HfTaZnGa4Ge in P2
functional: r²SCAN
density: 10.05 g cm⁻³
energy relative to competing phases: 64 meV per atom
atomisation energy per atom: 4.13 eV atom⁻¹
total DOS at the Fermi energy: 0.18 per eV per atom

cubic perovskite KTaO₃
functional: HSE06
formation energy per atom: -2.7 eV atom⁻¹
measured: formation enthalpy = -1408 kJ/mol (perovskite, powder, calorimetry)

Gd₈Sc₈W₇TeO₄₈ in P1, triclinic
functional: r²SCAN with the gap of HSE06, with independent particles
thin-film extinction coefficient (k) at λ = 193 nm: 1.09
refractive index n of the film at 193 nm: 2.15

YScTe₂Se₂ in P2₁/c, monoclinic, temperature: 300
functional: Boltzmann equation in PET-MAD, on a structure that the potential relaxed and DFT didn't
proportion of lattice thermal conductivity due to interband phonon tunnelling at 300 K (Boltzmann transport, machine-learned interatomic potential): 31.83 %
fractional four-phonon scattering rate Γ4/Γ_tot of heat-carrying phonons at 300 K from the Boltzmann transport equation (BTE) using an ML interatomic potential: 12.3 %
Λ at κ_cum/κL = 0.5 (MLP-based phonon BTE, 300 K): 2.1 nm
κph(300 K) along a from Boltzmann transport with a machine-learned force field: 0.70 W/mK
MLIP-based phonon thermal conductivity in the b direction at 300 K from Boltzmann transport theory: 0.42 W/mK
c-axis κ_lat at 300 K from Boltzmann transport with a machine-learned force field: 0.76 W/mK